Calculated properties

ScHfRhCo [F-43m] by DFT (r2SCAN) -> cell length a 6.408 Å, D_calc 9.726 g/cm3, mean distance to the closest neighbouring atom 2.775 Å, smallest interatomic separation 2.775 Å
Br6 Ca2 Mn1, Se substitutional on Br (next to 2 Ca and 1 Mn) in a sheet, 1 in 18 by DFT (r2SCAN) -> cell length a 4.107 Å, lattice parameter b 21.37 Å, thickness between the outermost atoms 3.249 Å, mean dopant–neighbour distance over the 3 closest atoms 2.714 Å, relative variation of the area per atom -0.448 %
Ca2AsI [R-3m] by hybrid DFT (HSE06) -> cell length a 4.395 Å, lattice constant c 22.43 Å, D_calc 3.744 g/cm3, mean distance to the closest neighbouring atom 3.044 Å, smallest interatomic separation 2.917 Å; vs lab value: a = 4.397 Å
Cr1 La2 O6 [C2/c, monoclinic] by hybrid DFT (HSE06) -> cell length a 14.48 Å, lattice parameter b 4.390 Å, lattice constant c 8.445 Å; vs lab value: a = 14.319, b = 4.401, c = 8.482 Å (powder XRD, on the paper's own axes)
Rh2 Ti2 Y1 [I4/mmm, tetragonal] by DFT (r2SCAN) -> cell length a 4.230 Å, lattice constant c 10.61 Å, D_calc 6.829 g/cm3, mean distance to the closest neighbouring atom 2.662 Å, smallest interatomic separation 2.512 Å
Sb3 Sc10 Sn3 [P-62m, hexagonal] by DFT (r2SCAN) -> cell length a 8.423 Å, lattice constant c 6.018 Å
Co1 Cu2 Ru1 [P4/mmm, tetragonal], Pt substitutional on Co, 1 in 9 by DFT (PBEsol) -> cell length a 2.505 Å, lattice constant c 7.611 Å, mean dopant–neighbour distance over the 12 closest atoms 2.583 Å, relative variation of the volume per atom 1.170 %
WMo3Se3Te5 [P3m1], Br substituting for Se (site 2 of 3), 1 in 9 by rev-vdW-DF2 -> cell length a 3.450 Å, lattice constant c 27.38 Å, mean dopant–neighbour distance over the 3 closest atoms 2.674 Å, relative variation of the volume per atom 0.197 %
hexagonal Ga2S3 [P61], Sb substituting for S (site 1 of 3), 1 in 18 by DFT (r2SCAN) -> cell length a 6.496 Å, lattice constant c 18.38 Å, mean dopant–neighbour distance over the 3 closest atoms 2.600 Å, relative variation of the volume per atom 1.608 %
YFePd6 [P4/mmm], La substituting for Y, 1 in 4 by DFT (r2SCAN) -> cell length a 4.019 Å, lattice constant c 7.917 Å, mean dopant–neighbour distance over the 12 closest atoms 2.932 Å, relative variation of the volume per atom 1.120 %
Br6 Po1 Rb2 [I4/m, tetragonal], Te substitutional on Br (3-fold site), 1 in 24 by hybrid DFT (HSE06) -> cell length a 7.776 Å, lattice constant c 11.66 Å, mean separation between the doped site and its nearest neighbour (NN) 2.900 Å, relative variation of the volume per atom 1.626 %
hexagonal MgB2, Cu substitutional on Mg, 12.5% Cu by DFT (r2SCAN) -> cell length a 3.056 Å, lattice constant c 3.482 Å, mean dopant–neighbour distance over the 12 closest atoms 2.468 Å, relative variation of the volume per atom -1.606 %